Simulation summary

CdSn5O6 (Cmm2)
functional: DFT-LDA
formation energy: -1.31 eV/atom

Fe2PtNi (Cmmm, #65)
functional: r2SCAN meta-GGA
remark: doubtful: it includes the strain energy of another functional's geometry
formation energy: -0.19 eV/atom

SnGeSb4Se8 (P2/m, #10)
functional: r2SCAN meta-GGA
formation energy: -0.06 eV/atom

Zr4Pb4C5Ge3 (P3m1, #156)
functional: DFT-LDA
remark: doubtful: it includes the strain energy of another functional's geometry
formation energy: 0.65 eV/atom

Ag4AsI (I4/mmm, #139)
functional: DFT (PBE)
formation energy: 0.24 eV/atom

La5LuO9 (R3, #146)
functional: MACE-MPA-0 (machine-learned potential)
formation energy: -3.60 eV/atom

TaMoPt4Si6 (Pm, #6)
functional: DFT (PBE)
formation energy: -0.63 eV/atom

AlGaMgSe4 (R3m, #160)
functional: DFT (PBE)
formation energy: -0.77 eV/atom

HfSiO4 (P2, #3)
functional: DFT (PBE)
remark: doubtful: it includes the strain energy of another functional's geometry
formation energy: -2.95 eV/atom
measured: HfSiO4 (I41/amd): formation enthalpy -2050 kJ/mol (powder, 298 K, drop solution calorimetry)

BaGeO2S (P4/mmm, #123)
functional: DFT (PBE)
formation energy: -1.38 eV/atom

MgCdZnTe3 (P3m1, #156)
functional: SevenNet-l3i5 (machine-learned potential)
formation energy: -0.60 eV/atom

SnSi4C5 (P3m1)
functional: DFT (PBE)
formation energy: 0.05 eV/atom